{"formula": "BaCaVO4", "sg": "I4mm", "case": "-3% biaxial strain in the (100) plane", "xc": "DFT-PBEsol", "unit-cell parameter c [angstrom]": 12.32, "mass density [g/cc]": 5.456, "average distance from each atom to its closest neighbor [angstrom]": 2.057, "minimum distance from Ca to its nearest neighbors [angstrom]": 2.423, "longest Ca–X distance (X = first-shell neighbor) [angstrom]": 2.695, "strain component in the direction normal to (100) [%]": 2.554}
{"formula": "rutile GeO₂", "case": "ε_biax = +1% in the (100) plane", "lab value": "unstrained GeO2 (argutite (tetragonal), P42/mnm): a = 4.395, c = 2.852 Å; unstrained GeO2 (tetragonal, P42/mnm): density 6.3 g/cm³", "xc": "DFT (r2SCAN)", "unit-cell parameter c [angstrom]": 2.907, "mass density [g/cc]": 6.139, "average distance from each atom to its closest neighbor [angstrom]": 1.892, "minimum distance from Ge to its nearest neighbors [angstrom]": 1.892, "longest Ge–X distance (X = first-shell neighbor) [angstrom]": 1.910, "strain component in the direction normal to (100) [%]": -1.048}
{"formula": "BaMnSb2", "sg": "I4/mmm", "case": "+1.2% biaxial strain in the (001) plane", "lab value": "unstrained BaMnSb2 (D023, I4/mmm): a = 4.53, c = 24.34 Å", "xc": "DFT-PBE", "remark": "not the ground state; doubtful", "unit-cell parameter c [angstrom]": 24.23, "minimum distance from Mn to its nearest neighbors [angstrom]": 2.751, "longest Mn–X distance (X = first-shell neighbor) [angstrom]": 2.751, "strain component in the direction normal to (001) [%]": -1.562}
{"formula": "rhombohedral AlGaO₃", "sg": "R3c, no. 161", "case": "ε_biax = +1.5% in the (101̄0) plane", "xc": "DFT-PBEsol", "unit-cell parameter c [angstrom]": 13.40, "mass density [g/cc]": 5.169, "average distance from each atom to its closest neighbor [angstrom]": 1.893, "minimum distance from Al to its nearest neighbors [angstrom]": 1.881, "longest Al–X distance (X = first-shell neighbor) [angstrom]": 1.997, "strain component in the direction normal to (101̄0) [%]": -0.993}
{"formula": "Hg2GeSe4", "sg": "I-4", "case": "+0.5% biaxial strain in the (100) plane", "lab value": "unstrained Hg2GeSe4 (low-temperature tetragonal, I-4): a = 5.678, c = 11.25 Å, density 7.241 g/cm³ (150 K, calculated from lattice parameters, X-ray)", "xc": "DFT (r2SCAN)", "unit-cell parameter c [angstrom]": 11.54, "mass density [g/cc]": 6.846, "average distance from each atom to its closest neighbor [angstrom]": 2.472, "minimum distance from Ge to its nearest neighbors [angstrom]": 2.382, "longest Ge–X distance (X = first-shell neighbor) [angstrom]": 2.382, "strain component in the direction normal to (100) [%]": -0.559}
{"formula": "WMoO6", "sg": "P4/n", "case": "-0.75% uniaxial strain along [100]", "xc": "DFT-PBE", "unit-cell parameter c [angstrom]": 8.169, "mass density [g/cc]": 5.523, "average distance from each atom to its closest neighbor [angstrom]": 1.820, "minimum distance from W to its nearest neighbors [angstrom]": 1.748, "longest W–X distance (X = first-shell neighbor) [angstrom]": 1.916, "average Poisson strain [%]": 0.082}
{"formula": "hexagonal ordered W₀.₅Mo₀.₅S₂", "sg": "P6̄m2, no. 187", "case": "-1.2% strain applied along the [112̄0] axis", "xc": "PBE+D3(BJ)", "unit-cell parameter c [angstrom]": 12.12, "mass density [g/cc]": 6.564, "average distance from each atom to its closest neighbor [angstrom]": 2.397, "minimum distance from S to its nearest neighbors [angstrom]": 2.393, "longest S–X distance (X = first-shell neighbor) [angstrom]": 2.410, "average Poisson strain [%]": 0.205}
{"formula": "tetragonal GaMnGe", "sg": "P4/nmm, no. 129", "case": "ε_biax = -1% in the (100) plane", "lab value": "unstrained GaMnGe (Cu2Sb type, P4/nmm): a = 3.963, c = 5.895 Å", "xc": "DFT-PBE", "unit-cell parameter c [angstrom]": 5.815, "mass density [g/cc]": 7.240, "average distance from each atom to its closest neighbor [angstrom]": 2.511, "minimum distance from Ge to its nearest neighbors [angstrom]": 2.503, "longest Ge–X distance (X = first-shell neighbor) [angstrom]": 2.792, "strain component in the direction normal to (100) [%]": 1.117}
{"formula": "tetragonal Ti₂TaBa₃O₉", "sg": "P4/mmm, no. 123", "case": "-1.5% strain applied along the [100] axis", "xc": "DFT-PBE", "unit-cell parameter c [angstrom]": 12.36, "mass density [g/cc]": 6.844, "average distance from each atom to its closest neighbor [angstrom]": 2.166, "minimum distance from O to its nearest neighbors [angstrom]": 1.976, "longest O–X distance (X = first-shell neighbor) [angstrom]": 2.198, "average Poisson strain [%]": 0.415}
{"formula": "GaAl2", "sg": "I4/mmm", "case": "+1.6% uniaxial strain along [100]", "xc": "DFT-PBEsol", "remark": "doubtful: the k-mesh, or the interpolation on it, may be too coarse", "unit-cell parameter c [angstrom]": 11.64, "mass density [g/cc]": 4.082, "average distance from each atom to its closest neighbor [angstrom]": 2.836, "minimum distance from Ga to its nearest neighbors [angstrom]": 2.852, "longest Ga–X distance (X = first-shell neighbor) [angstrom]": 2.972, "average Poisson strain [%]": -0.346}
{"formula": "tetragonal ordered Sn₀.₀₆₂₅Ge₀.₀₆₂₅Si₀.₈₇₅", "sg": "P4̄2m, no. 111", "case": "-1.5% strain applied along the [100] axis", "xc": "DFT-PBEsol", "unit-cell parameter c [angstrom]": 11.07, "mass density [g/cc]": 2.913, "average distance from each atom to its closest neighbor [angstrom]": 2.370, "minimum distance from Ge to its nearest neighbors [angstrom]": 2.380, "longest Ge–X distance (X = first-shell neighbor) [angstrom]": 2.380, "average Poisson strain [%]": 0.446}
{"formula": "hexagonal Zn₅Er", "sg": "P6/mmm, no. 191", "case": "-1% strain applied along the [0001] axis", "lab value": "unstrained Zn5Er (P6/mmm): a = 5.388, c = 4.185 Å (diffraction)", "xc": "DFT-PBE", "unit-cell parameter c [angstrom]": 4.193}
{"formula": "Fe2O3", "sg": "R-3c", "case": "+0.5% biaxial strain in the (10-10) plane", "lab value": "unstrained Fe2O3 (hematite, R-3c): density 5.26 g/cm³ (from specific gravity)", "xc": "DFT-PBEsol", "unit-cell parameter c [angstrom]": 13.28, "mass density [g/cc]": 6.260, "average distance from each atom to its closest neighbor [angstrom]": 1.869, "minimum distance from O to its nearest neighbors [angstrom]": 1.867, "longest O–X distance (X = first-shell neighbor) [angstrom]": 1.950, "strain component in the direction normal to (101̄0) [%]": -0.919}
{"formula": "tetragonal Al₂GaP₃", "sg": "I4̄m2, no. 119", "case": "ε_biax = -2% in the (100) plane", "xc": "DFT-PBEsol", "unit-cell parameter c [angstrom]": 16.04, "mass density [g/cc]": 3.026, "average distance from each atom to its closest neighbor [angstrom]": 2.334, "minimum distance from Al to its nearest neighbors [angstrom]": 2.334, "longest Al–X distance (X = first-shell neighbor) [angstrom]": 2.355, "strain component in the direction normal to (100) [%]": 1.356}
{"formula": "beta-quartz SiO₂", "case": "ε_biax = -2% in the (101̄0) plane", "lab value": "unstrained SiO2 (β-quartz, P6222): a = 5, c = 5.5 Å, density 2.53 g/cm³ (high-temperature phase)", "xc": "DFT (r2SCAN)", "unit-cell parameter c [angstrom]": 5.433, "mass density [g/cc]": 2.482, "average distance from each atom to its closest neighbor [angstrom]": 1.601, "minimum distance from Si to its nearest neighbors [angstrom]": 1.597, "longest Si–X distance (X = first-shell neighbor) [angstrom]": 1.604, "strain component in the direction normal to (101̄0) [%]": 2.054}
{"formula": "tetragonal NbZr₂HfO₈", "sg": "P4̄m2, no. 115", "case": "+2% strain applied along the [100] axis", "xc": "DFT-PBEsol", "unit-cell parameter c [angstrom]": 10.20, "mass density [g/cc]": 7.392, "average distance from each atom to its closest neighbor [angstrom]": 2.062, "minimum distance from Nb to its nearest neighbors [angstrom]": 2.030, "longest Nb–X distance (X = first-shell neighbor) [angstrom]": 2.063, "average Poisson strain [%]": -0.622}
{"formula": "33R-SiC", "sg": "R3m", "case": "-3% uniaxial strain along [1-100]", "lab value": "unstrained SiC (33R, R3m): a = 3.073, c = 82.96 Å; unstrained SiC (α, P63mc): density 3220 kg/m³, or 3.22 g/cm³ (298 K)", "xc": "DFT (LDA)", "unit-cell parameter c [angstrom]": 82.95, "mass density [g/cc]": 3.327, "average distance from each atom to its closest neighbor [angstrom]": 1.850, "minimum distance from Si to its nearest neighbors [angstrom]": 1.850, "longest Si–X distance (X = first-shell neighbor) [angstrom]": 1.883, "average Poisson strain [%]": 0.494}
{"formula": "GaAl3N4", "sg": "R-3m", "case": "+0.75% biaxial strain in the (11-20) plane", "xc": "DFT-PBE", "unit-cell parameter c [angstrom]": 28.79, "mass density [g/cc]": 4.838, "average distance from each atom to its closest neighbor [angstrom]": 2.057, "minimum distance from Al to its nearest neighbors [angstrom]": 2.043, "longest Al–X distance (X = first-shell neighbor) [angstrom]": 2.068, "strain component in the direction normal to (112̄0) [%]": -0.222}
{"formula": "rhombohedral SnGeSeTe", "sg": "R3m, no. 160", "case": "ε_biax = -0.5% in the (112̄0) plane", "xc": "DFT-PBE", "unit-cell parameter c [angstrom]": 21.59, "mass density [g/cc]": 5.911, "average distance from each atom to its closest neighbor [angstrom]": 2.863, "minimum distance from Se to its nearest neighbors [angstrom]": 2.860, "longest Se–X distance (X = first-shell neighbor) [angstrom]": 3.099, "strain component in the direction normal to (112̄0) [%]": 0.240}
{"formula": "tetragonal Ru₈Nb₄TaTi₃", "sg": "P4mm, no. 99", "case": "ε_biax = -0.5% in the (100) plane", "xc": "DFT (r2SCAN)", "unit-cell parameter c [angstrom]": 25.99, "mass density [g/cc]": 10.28, "average distance from each atom to its closest neighbor [angstrom]": 2.671, "minimum distance from Nb to its nearest neighbors [angstrom]": 2.725, "longest Nb–X distance (X = first-shell neighbor) [angstrom]": 3.387, "strain component in the direction normal to (100) [%]": 0.394}
{"formula": "trigonal Zn₅CdS₅Se", "sg": "P3m1, no. 156", "case": "ε_biax = -0.8% in the (101̄0) plane", "xc": "DFT-PBE", "unit-cell parameter c [angstrom]": 19.26, "mass density [g/cc]": 4.372, "average distance from each atom to its closest neighbor [angstrom]": 2.372, "minimum distance from Se to its nearest neighbors [angstrom]": 2.437, "longest Se–X distance (X = first-shell neighbor) [angstrom]": 2.466, "strain component in the direction normal to (101̄0) [%]": 0.673}
{"formula": "matlockite-type LaOCl", "case": "ε_biax = +1.5% in the (100) plane", "lab value": "unstrained LaOCl (P4/nmm): a = 4.119, c = 6.883 Å (298 K), density 5.41 g/cm³", "xc": "DFT-PBE", "unit-cell parameter c [angstrom]": 7.091, "mass density [g/cc]": 5.206, "average distance from each atom to its closest neighbor [angstrom]": 2.665, "minimum distance from O to its nearest neighbors [angstrom]": 2.378, "longest O–X distance (X = first-shell neighbor) [angstrom]": 2.422, "strain component in the direction normal to (100) [%]": -1.042}
{"formula": "tetragonal Ti₂ZrPb₃O₉", "sg": "P4mm, no. 99", "case": "ε_biax = +2.4% in the (100) plane", "xc": "DFT-PBE", "unit-cell parameter c [angstrom]": 14.47, "mass density [g/cc]": 7.079, "average distance from each atom to its closest neighbor [angstrom]": 2.033, "minimum distance from O to its nearest neighbors [angstrom]": 1.732, "longest O–X distance (X = first-shell neighbor) [angstrom]": 2.109, "strain component in the direction normal to (100) [%]": -1.675}
{"formula": "hexagonal BAs", "sg": "P6₃/mmc, no. 194", "xc": "rev-vdW-DF2", "remark": "doubtful", "unit-cell parameter c [angstrom]": 7.428}